Computed values

Mo1 V1 (space group Fd-3m) by DFT-r2SCAN (remark: without LO-TO splitting) → highest Γ-point phonon frequency 300 1/cm
Al1 As2 In2 Sb1 (space group I-4m2) by DFT-PBEsol (remark: without LO-TO splitting) → highest Γ-point phonon frequency 323 1/cm
Rb4MgP2 (space group R-3m), on the lattice of Rb4CdP2 by DFT-r2SCAN (remark: without LO-TO splitting) → highest Γ-point phonon frequency 474 1/cm
Ta5Pt (space group C2/m), +1.5% biaxial strain in the (100) plane by EAM (force field) (remark: without LO-TO splitting) → highest Γ-point phonon frequency 158 1/cm
As2 In5 Sb3 (space group R3m), ε_biax = +0.75% in the (11-20) plane by DFT-r2SCAN (remark: without LO-TO splitting) → highest Γ-point phonon frequency 206 1/cm
Cr1 F6 Ge1 In1 (space group P3), constrained to the InSnCrF6 lattice by rVV10 (remark: without LO-TO splitting) → highest Γ-point phonon frequency 533 1/cm
Ca1 F4 Sr1 (space group I41/amd) by DFT-r2SCAN (remark: without LO-TO splitting) → highest Γ-point phonon frequency 376 1/cm
P1 Pt3 Y1 (space group P4mm), ε_biax = -1% in the (001) plane by DFT-PBEsol (remark: without LO-TO splitting) → highest Γ-point phonon frequency 457 1/cm
As1 O1 Se1 (space group I4/mmm) by DFT-PBEsol (remark: without LO-TO splitting) → highest Γ-point phonon frequency 397 1/cm
γ-TeO2, +1.5% shear deformation between [010] and [001] by DFT-r2SCAN (remark: without LO-TO splitting) → highest Γ-point phonon frequency 812 1/cm [expt.: unstrained TeO2 (alpha-TeO2 tetragonal, P41212): highest zone-centre phonon 784 cm⁻¹ (single crystal, polarized Raman)]
La1 Ni1 O4 (space group P-1) by DFT-r2SCAN (remark: without LO-TO splitting) → highest Γ-point phonon frequency 850 1/cm
Na2 P1 Se4 Tl1 (space group I-42m) by DFT-PBEsol (remark: doubtful; without LO-TO splitting) → highest Γ-point phonon frequency 411 1/cm